Calculated properties

With PET-OMAD-S (machine-learned potential), we obtain for trigonal In2Ga2NSb3 (P3m1, trigonal) (remark: without LO-TO splitting) a top optical phonon of 493 cm-1.
With HISS, we obtain for monoclinic Mg3Te2S (Cc, monoclinic) (at a pressure of 0.5 GPa) a computed smallest direct gap of 3.611 eV.
Calculations on tetragonal HfTiAl2 (P4/mmm, tetragonal) with DFT (r2SCAN) yield a resistivity times mean free path, ρλ (in the basal plane) of 8.844 10⁻¹⁶ Ω m² and a resistivity times mean free path, ρλ (along c) of 10.91 10⁻¹⁶ Ω m².
Calculations on TaPt (Pmma) with hybrid DFT (HSE06) yield a transverse speed of sound in a polycrystal of 2.155 km/s and an elastic Debye temperature of 285.6 K.
Calculations on monoclinic NaInSTe (Cc, monoclinic) with sX-LDA yield a volume of 30.4 Å³/atom.
Calculations on InAl3Sb3As (R3m) with DFT (r2SCAN) (remark: doubtful: the gap is so narrow that the bands may be inverted) yield a hole mass (harmonic mean over directions) of 0.156 m_e.
Calculations on monoclinic SiP (Cm, monoclinic) with vdW-DF3-opt1 yield a volume of 20.2 Å³/atom. Experimentally, SiP (Cmc21) has a volume of 20.64 Å³/atom (293 K, diffraction).
With SevenNet-0 (machine-learned potential), we obtain for InAl4Sb3As2 (R3m) a bulk modulus of 50 GPa.
Calculations on hexagonal LuHBr2 (P63/mmc, hexagonal) with r2SCANh yield a computed band gap of 4.61 eV.
With DFT (PBEsol), we obtain for monoclinic Li3TaO4 (C2/m, monoclinic) (-3% (001) biaxial strain, out-of-plane dimension fixed) a mean distance to the nearest neighbour of 1.973 Å, a shortest distance from Ta to its first shell of neighbours of 1.938 Å and a longest distance from Ta to its first shell of neighbours of 2.005 Å.
Calculations on P2Te5 (Fdd2) with PET-OMat-S (machine-learned potential) (remark: without LO-TO splitting) yield a top optical phonon of 310 cm-1.
With r2SCAN+D3(BJ), we obtain for rhombohedral In4GaAs3Sb2 (R3m, rhombohedral) (at a pressure of 1.5 GPa) a computed band gap of 0.00 eV.
Calculations on tetragonal PdCuBiO (P4/nmm, tetragonal) with MACE-MPA-0 (machine-learned potential) yield a shear modulus (Hill average) of 18.29 GPa, a Young's modulus (Hill average) of 49.70 GPa, an elastic constant C11 of 115.6 GPa, an elastic constant C12 of 66.96 GPa, an elastic constant C13 of 37.91 GPa and an elastic constant C33 of 59.75 GPa.
Calculations on orthorhombic Ga2Al2P3As (Pmm2, orthorhombic) with HISS yield a computed smallest direct gap of 2.558 eV.
With DFT-LDA, we obtain for cubic MgCd3 (Pm-3m, cubic) a volume of 19.5 Å³/atom. Experiment gives MgCd3 (P63/mmc) a volume of 21.22 Å³/atom (diffraction).
With r2SCAN+D3(BJ)-ATM, we obtain for trigonal Ba2ZnF6 (P-3m1, trigonal) a mean electronic relative permittivity of 2.582, a long-wavelength refractive index (mean over directions) of 1.607 and a birefringence (extraordinary less ordinary index) of -0.002.
With r2SCAN+D3(BJ)-ATM, we obtain for monoclinic Cd3HgS3Te (Cm, monoclinic) an energy of formation of -0.62 eV/atom.
With optB88-vdW, we obtain for Nb2C (P-3m1) a computed band gap of 0.00 eV. When NbC0.5 (alloy, orthorhombic) is measured, the band gap is 0 eV (a metal, no gap).
Calculations on HfW2C2 (Immm) (on the lattice of TiW2C2) with hybrid DFT (HSE06) yield a density of states within about 0.2 eV of the Fermi level of 0.311 states/eV per atom.
Calculations on trigonal BaMgNa2V2O8 (P-3, trigonal) with DFT (r2SCAN) yield a lowest optical phonon at the zone centre (negative if imaginary) of 66.85 cm⁻¹.
Calculations on tetragonal Ga3P2Sb (I-4m2, tetragonal) (at a pressure of 3 GPa) with GLLB-SC yield a computed smallest direct gap of 1.073 eV. As measured, Ga3P2Sb (alloy, F-43m) has a band gap of 1.65 eV (film).
Calculations on trigonal HfNbPtS6 (P3m1, trigonal) with DFT-LDA yield an energy of formation of -1.11 eV/atom.
With mTASK, we obtain for triclinic Cu2AlInSeSTe2 (P1, triclinic) a hole mass (harmonic mean over directions) of 0.398 m_e.
With PET-OMat-S (machine-learned potential), we obtain for tetragonal ZrNi2Si2 (I4/mmm, tetragonal) (-0.75% isotropic strain within the (110) plane) an energy relative to the unstrained cell of 1.338 meV/atom and a mean in-plane stress, positive in tension of -2.059 GPa.
With DFT (PBEsol), we obtain for monoclinic Ga3SnCN3 (Pm, monoclinic) (remark: without LO-TO splitting) a top optical phonon of 729 cm-1.
Calculations on trigonal NbTaSi2C4 (P3m1, trigonal) (-0.8% [11-20] uniaxial strain) with DFT (r2SCAN) yield a lattice constant a of 3.217 Å, a lattice constant c of 10.99 Å, a density of 6.402 g/cm³, a mean distance to the nearest neighbour of 1.956 Å, a shortest distance from Nb to its first shell of neighbours of 2.040 Å and a longest distance from Nb to its first shell of neighbours of 2.210 Å.
Calculations on InGa4AlN6 (P3m1) with hybrid DFT (HSE06) yield a computed band gap of 2.24 eV.
Calculations on monoclinic Sn5SeTe4 (C2/m, monoclinic) with PET-OMat-S (machine-learned potential) yield an energy of formation of -0.32 eV/atom.
With DFT-LDA, we obtain for rhombohedral LiBeP (R-3m, rhombohedral) an energy of formation of -0.57 eV/atom.
With DFT (PBEsol), we obtain for trigonal GaAlSb2 (P3m1, trigonal) a volume of 29.0 Å³/atom.
With BEEF-vdW, we obtain for monoclinic BaCaAu2Ag2 (C2/m, monoclinic) a density of states within about 0.4 eV of the Fermi level of 0.362 states/eV per atom.
Calculations on trigonal Y2Pt3PdAl2 (P3m1, trigonal) with PET-OMAD-S (machine-learned potential) (remark: without LO-TO splitting) yield a top optical phonon of 296 cm-1.